Simulation summary

compound	symmetry	case	experimental value	method	remark	formation enthalpy [eV per atom]
ScAlO$_3$ (scandium aluminate)	C2/m, #12	-	-	GGA-PBEsol	-	-3.4
HfZrS2Se2	C2	-	-	DFT-LDA	-	-1.2
KNaZn2F6	Fm-3m	-	-	SCAN	-	-2.7
TiNbRu2	P4/mmm	-	-	PET-OMat-S (machine-learned potential)	-	-0.5
Al3GaSb4	P3m1	-	-	DFT-LDA	doubtful: it includes the strain energy of another functional's geometry	-0.1
Ba$_2$Sr$_2$Zr$_2$SnPbO$_{12}$	P-4m2, #115	-	-	SCAN	doubtful: it includes the strain energy of another functional's geometry	-2.9
In$_3$Ga$_3$Se$_4$Te$_2$	Cm, #8	two-dimensional (2D) nanosheet, layer count 1	-	PBE+D3(BJ)	-	-0.4
LiZn	Pm-3m, #221	-	-	MS2	doubtful: it includes the strain energy of another functional's geometry	-0.1
MnP-type PtGe	Pnma	-	formation enthalpy = -91 kJ/mol (by direct synthesis calorimetry)	rev-vdW-DF2	doubtful: it includes the strain energy of another functional's geometry	-0.4
LaIn	I4/mmm	-	-	GGA-PBEsol	-	-0.5
ordered Nb$_{0.8}$Ta$_{0.2}$C	Amm2, #38	-	-	GGA-PBE	-	-0.2
Ge$_{10}$SiCP$_{12}$	-	two-dimensional (2D) nanosheet	-	SCAN	doubtful: it includes the strain energy of another functional's geometry	0.1
Al5GaP2As3Sb	Cm	-	-	GGA-PBEsol	-	-0.4
Y$_3$InP$_2$N$_2$	P4/mmm, #123	-	-	r2SCAN meta-GGA	-	-1.1
Ag$_2$AlInW$_4$O$_{16}$	P2, #3	-	-	SCAN	doubtful: it includes the strain energy of another functional's geometry	-2.1
Sc$_2$O$_3$ (scandia)	R-3, #148	-	Sc2O3 (Ia-3): formation enthalpy = -1908 kJ/mol	GGA-PBEsol	-	-3.6
Mg$_2$Zn$_2$Te$_3$Se	R3m, #160	-	-	GGA-PBEsol	-	-0.6
ordered Ta$_{0.5}$Nb$_{1.5}$O$_5$	Pm, #6	-	-	revPBE	doubtful: it includes the strain energy of another functional's geometry	-2.6
ReSb$_4$	P-1, #2	-	-	GGA-PBEsol	-	0.2
LaLuO$_3$ (lanthanum lutetium oxide)	P3m1, #156	-	-	PBE+D3(BJ)	doubtful: it includes the strain energy of another functional's geometry	-3.5
hexagonal silver(I) oxide	-	-	Ag2O (Pn-3m): formation enthalpy = -31.1 kJ/mol, or -0.107 eV/atom (298.15 K)	r²SCAN+rVV10	-	-0.1
ordered HfTe$_{0.5}$Se$_{1.5}$	P3m1, #156	-	-	MACE-MPA-0 (machine-learned potential)	doubtful: it includes the strain energy of another functional's geometry	-1.2
ZrNbN$_2$	P-6m2, #187	-	-	GGA-PBE	-	-1.4
ZrSnS$_2$Se$_2$	P2/m, #10	two-dimensional (2D) nanosheet, layer count 1	-	PET-OMAD-S (machine-learned potential)	doubtful: it includes the strain energy of another functional's geometry	-0.9